- CeCu2Si2(100) [I4/mmm], 8.1 Å slab: HISS calculated band gap E$_g$ 0.00 eV; vs experimental value: bulk CeCu2Si2 (I4/mmm): band gap 0 eV (a metal, no gap)
- AgSn [I4/m]: HSE06 calculated band gap E$_g$ 0.00 eV
- LiBaGaP$_2$ [C2/m], (100) face, slab thickness = 10.8 Å: HSE06 calculated band gap E$_g$ 1.21 eV
- BiSb$_5$SeTe$_8$ [Cm]: HSEsol calculated band gap E$_g$ 0.52 eV